At the PET-MAD-S 1.6+D3(BJ) (machine-learned potential) level, C10H8BF2N2 [P-1] shows a volume per atom of 9.9 Å³ per atom. Measurements on InNi2 (P63/mmc) find a volume of 13.56 Å³/atom (diffraction). According to PBEsol, InNi2 [Cmcm] has a volume per atom of 13.3 Å³ per atom. Experimentally, unstrained CdAg (Pm-3m) has a volume of 18.46 Å³/atom (diffraction). At the SCAN level, CsCl-type CdAg (+0.75% (001) biaxial strain) shows a volume per atom of 18.5 Å³ per atom. At the r2SCAN level, BiMnO3 [Pm-3m] shows a volume per atom of 11.6 Å³ per atom.